DFT results

Compound & Space group & Case & measured & Method & Computed band gap [eV] \\
\hline
ordered Zr0.75Ti0.25O2 & P-43m, #215 & +0.8% (001) biaxial strain & - & AM05 & 3.37 \\
K2TeBr6 & I4/m & - & K2TeBr6 (P21/c): optical gap 2.17 eV (optical) & B3PW91 & 3.32 \\
YBiSbInO6 & R3, #146 & P = 2 GPa & - & AM05 & 2.82 \\
YTi2N3 & I4/mmm, #139 & using the YZr2N3 cell parameters & - & r²SCAN & 0.00 \\
Ru4CuPtAl6 & C2/m & - & - & rev-vdW-DF2 & 0.00 \\
LuScSe2 & P4/mmm, #123 & - & - & HISS+SOC & 0.00 \\
YScIn2N4 & R3m, #160 & uniaxial strain ε = -1% along [0001] & - & HSE06 & 2.26 \\
Al4SiC4 & P63mc & +1.5% biaxial strain in the (0001) plane, other dimensions held & unstrained Al4SiC4 (hexagonal wurtzite-type Al4SiC4, P63mc): band gap 2.5 eV (phase modulated spectroscopic ellipsometry) & HSE06 & 1.94 \\
YIn2GaN4 & P3m1, #156 & - & - & TPSSh & 1.19 \\
TiAgGa & P4/nmm & - & - & PBEsol+DMFT & 0.00 \\
V3W5 & Im-3m, #229 & using the Nb3W5 cell parameters & - & HISS & 0.00 \\
Mg3NbIr4 & P4/mmm, #123 & - & - & PBEsol+SOC & 0.00 \\
Hg2InAlBr4 & P1, #1 & using the Hg2InAlCl4 cell parameters & - & PBEsol & 0.81 \\
ordered InP0.5As0.5 & P3m1, #156 & +2.4% (0001) biaxial strain, out-of-plane dimension fixed & - & HSE06 & 0.38 \\
SnSiGe2 & R3m & +1.5% biaxial strain in the (0001) plane & - & PBEsol & 0.00 \\
LaScOs & P4/nmm, #129 & - & - & HSE06 & 0.00 \\
MoCu2Au2 & P-3m1 & on the lattice of MoPd2Au2 & - & LAK & 0.00 \\
AlPSe4 & I-4, #82 & - & - & HSE06@PBE & 1.98 \\
BeS & P4_2/mnm, #136 & - & BeS (F-43m): band gap 5.5 eV & r²SCAN & 3.73 \\
In3AlSb4 & I-42m & - & - & HSE06 & 0.77 \\
GeSi2 & I41/amd & +2% uniaxial strain along [100] & - & HSE06 & 0.90 \\
AuAg2In & F222 & - & - & HSE06 & 0.00 \\
Ga2Te2BrI & Cm, #8 & using the Al2Te2BrI cell parameters & - & rVV10 & 0.76 \\
Li2ZnSiS2Se2 & C2, #5 & - & - & DD-RSH-CAM & 3.99 \\
MgHgGe2As4 & I-4 & +2.4% uniaxial strain along [001], other dimensions held & - & r2SCANh & 0.69 \\
La2BiO2 & I4/mmm, #139 & [001]–[100] shear strain: +2.25% & - & HSE06 & 0.00 \\
Na2ZnSiTe4 & I-4, #82 & - & - & r²SCAN & 1.99 \\
Sc3Se2S2 & C2/m, #12 & +3% (001) biaxial strain, out-of-plane dimension fixed & - & HSE06 & 0.00 \\
Si5GeSn4 & R3m & - & - & rev-vdW-DF2 & 0.00 \\
beta-ZrMo2O8 & - & uniaxial strain ε = +2% along [100] & - & HISS & 5.04 \\
VIr & P4/mmm, #123 & using the VNi cell parameters & - & HSE06 & 0.00 \\
In3P2As & P3m1 & - & - & GW (G₀W₀@PBE) & 0.67 \\